Computed values

| compound | symmetry | functional | remark | result | observed |
|---|---|---|---|---|---|
| ScSI | Pmmn | PBE | - | lattice constant a 3.924 Å; unit-cell parameter b 5.099 Å; cell parameter along the c axis 10.075 Å | - |
| TlInP2Se6 | P-1 | PBE | it relaxed far from the starting structure | lattice constant a 6.601 Å; unit-cell parameter b 8.338 Å; cell parameter along the c axis 12.328 Å; angle between the b and c axes 103.55 degrees; beta 94.26 degrees; angle between the a and b axes 107.60 degrees | - |
| tetragonal Ga4 Ge1 Pb4 S12 | P-42₁c | r²SCAN0 | - | lattice constant a 12.756 Å; cell parameter along the c axis 6.218 Å | a = 12.673, c = 6.128 Å (tetragonal) |
| cubic Laves phase ScNi₂ | - | PBE | - | lattice constant a 6.915 Å | a = 6.926 Å (C15 Cu2Mg type) |
| body-centered orthorhombic BeH₂ | - | r²SCAN | - | lattice constant a 4.113 Å; unit-cell parameter b 8.976 Å; cell parameter along the c axis 7.652 Å | a = 4.16, b = 9.082, c = 7.707 Å (diffraction, on the paper's own axes) |
| orthorhombic Cs1 Cu1 S3 Zr1 | Cmcm | PBE | - | lattice constant a 3.804 Å; unit-cell parameter b 15.655 Å; cell parameter along the c axis 9.866 Å | a = 3.781 Å (single crystal, 293 K, single-crystal X-ray diffraction, on the paper's own axes) |
| K4Si23 | Pm-3n | AM05 | - | lattice constant a 10.258 Å | a = 10.3 Å (diffraction) |
| kamiokite (Fe₂Mo₃O₈) | - | HSEsol | - | lattice constant a 5.704 Å; cell parameter along the c axis 10.017 Å | a = 5.775, c = 10.064 Å (hexagonal polar, 1.7 K, neutron powder diffraction) |
| HoN | Fm-3m | revPBE | - | lattice constant a 4.903 Å | a = 4.874 Å (NaCl type) |
| tistarite (Ti₂O₃) | - | vdW-DF3-opt2 | - | lattice constant a 5.073 Å; cell parameter along the c axis 13.878 Å | a = 5.149, c = 13.642 Å (corundum, 298 K) |
| Li2ZnSnSe4 | Pc | r²SCANh | - | lattice constant a 6.724 Å; unit-cell parameter b 7.055 Å; cell parameter along the c axis 10.724 Å; beta 128.80 degrees | a = 6.685, b = 7.03 Å (single crystal, 296 K, single-crystal X-ray diffraction, on the paper's own axes) |
| wolframite-type MgWO₄ | P2/c | PBEsol | - | lattice constant a 4.692 Å; unit-cell parameter b 5.684 Å; cell parameter along the c axis 4.921 Å; beta 90.56 degrees | a = 4.688 Å (single crystal, 293 K, single-crystal X-ray diffraction, on the paper's own axes) |
| omeiite (OsAs₂) | Pnnm | HSE06 | - | lattice constant a 5.404 Å; unit-cell parameter b 6.190 Å; cell parameter along the c axis 3.009 Å | a = 5.406, b = 6.175, c = 2.994 Å (298 K, diffraction, on the paper's own axes) |
| NaCeP2Se6 | P21/c | r²SCAN+D3 | - | lattice constant a 12.086 Å; unit-cell parameter b 7.673 Å; cell parameter along the c axis 11.670 Å; beta 111.79 degrees | - |
| OsTe2 | Pa-3 | r²SCAN | - | lattice constant a 6.465 Å | a = 6.38 Å (C2 (pyrite type), diffraction) |
| α-Bi₂O₂(SeO₃) | - | r²SCANh | - | lattice constant a 11.496 Å; unit-cell parameter b 16.343 Å; cell parameter along the c axis 5.488 Å | a = 11.425, b = 16.244, c = 5.487 Å (293 K, diffraction, on the paper's own axes) |